Computed values

crystal  space group  system  theory  remark  volume per atom [Å³ per atom]  experiment
InGaAl2P4  P-42m  -  MS0  -  21.7  -
YAl3O6  R3  +0.75% uniaxial strain along [0001]  DFT-HSE06  -  9.6  -
Cu₂ThBr₆  No. 162  -  MACE-MPA-0+D3(BJ) (machine-learned potential)  -  27.4  -
ZrAl2  P6/mmm  -  DFT-r2SCAN  -  18.0  -
TaNiCuAl  No. 216  -  DFT (LDA)  -  12.9  -
BaZnIn₃  No. 107  -  MS-PBEl  -  27.6  -
AuCaBi  F-43m  -  DFT-PBEsol  -  26.7  volume = 26.80 Å³/atom (diffraction)
Li₃BiTe₄  No. 65  -  HISS  -  26.1  -
anatase-type tin(IV) oxide  -  -  DFT-PBEsol  -  13.7  SnO2 (P42/mnm): volume = 11.91 Å³/atom (diffraction)
wurtzite gallium mononitride  -  uniaxially strained by +1.2% along [112̄0]  DFT-HSE06  -  11.4  unstrained GaN (P63mc): volume = 11.52 Å³/atom (diffraction)
MgNbOsGa  No. 216  -  LAK  -  15.9  -
TlSbF4  C2  -  SevenNet-l3i5 (machine-learned potential)  doubtful: it relaxed to a cell whose proportions differ from the given one's by over 8%  22.0  TlSbF4 (P21/c): volume = 18.04 Å³/atom (diffraction)
SrTaIr  No. 129  -  DFT-PBEsol  -  24.9  -
ZnCd₂C₃N₆  No. 12  -1% equibiaxial strain in (010)  optPBE-vdW  -  12.7  -
V₄CrNi  No. 123  -  DFT (LDA)  -  11.9  -
divanadium pentoxide (V₂O₅)  No. 2  -  rev-vdW-DF2  -  13.1  V2O5 (Pmmn): volume = 12.80 Å³/atom (292 K, diffraction)
Al₃As₂Sb  No. 156  +1% equibiaxial strain in (0001)  MS2  -  25.3  -
Ni₇Al  No. 139  +0.75% equibiaxial strain in (100)  DFT-HSE06  doubtful  11.2  -
chalcostibite copper antimony disulphide  -  under an applied pressure of 8 GPa  BEEF-vdW  -  19.3  CuSbS2 (Pnma) at ambient pressure: volume = 20.70 Å³/atom (diffraction)
Ta2V3Ge  R-3m  -  DFT-PBEsol  -  14.6  -
Ba₂AlAsO₆  No. 225  -  DFT-r2SCAN  -  11.8  -
MnFe₂ZnN  No. 123  +2% equibiaxial strain in (110)  r2SCAN+rVV10  -  11.6  -
PtTiNb₂S₈  No. 156  -  GFN1-xTB (tight binding)  doubtful: it relaxed to a cell whose proportions differ from the given one's by over 8%  16.2  -
BaAg₂Te₂  No. 164  -  mBEEF  -  31.4  -